Within HSE06, beta-CdP2 (space group P43212) is found to have a theoretical electronic band gap of 2.15 eV. When it is measured, the band gap is 2.02 eV (single crystal, 293 K).
Within r²SCAN, Ga4TiO8 (space group C2/m) is found to have a magnetic moment of 0.00 Bohr magnetons per atom.
Within r2SCAN, with HSE06's ε∞, Gd3AlO6 (space group Cmc21) is found to have a highest optical phonon frequency for q → 0 including the nonanalytic term of 790 1/cm.
Within the study of a defect (r2SCAN, against HSE06's band edges), Pd incorporated on the Al sublattice (Pd_{Al}) in 2H-AlN is found to have a defect formation enthalpy at mid-gap E_F under the growth conditions most favourable to the defect of 5.31 eV.